DFT results

Formula	Symmetry	System	Method	Calculated minimum direct band gap [eV]	experimental value
SrCdF4	No. 123	-	PW91	4.134	-
GeYSb3Te7	P3m1	-	PBE	0.442	-
Cs2LiInF6	Fm-3m	-	PBE	5.271	-
SrBi2TiO6	No. 155	-	HSE06	1.636	-
Cd3Mg4O7	No. 44	-	mBJ	2.981	-
α-quartz germania	No. 154	-	PBE	3.533	band gap = 6.6 eV (hexagonal, quartz type)
3R-MoSSe	R3m	-	LDA (VWN)	1.667	-
BST50 (BaSrTi2O6)	No. 123	+3% equibiaxial strain in (001)	HSE06	3.225	BaSrTi2O6 (alloy, Pm-3m): smallest direct gap = 3.96 eV (film, optical transmittance)
In2GaP3	No. 119	-1% equibiaxial strain in (110)	HSE06@PBE	1.623	-
2H-tungsten telluride	-	-	GW (G0W0@PBE)	1.449	-
cubic silicon nitride	-	-	PBEsol	3.254	band gap = 5.05 eV (γ, spinel, direct)
HfTiO4	C2/m	+1% biaxial strain in the (010) plane	HSE06	4.502	-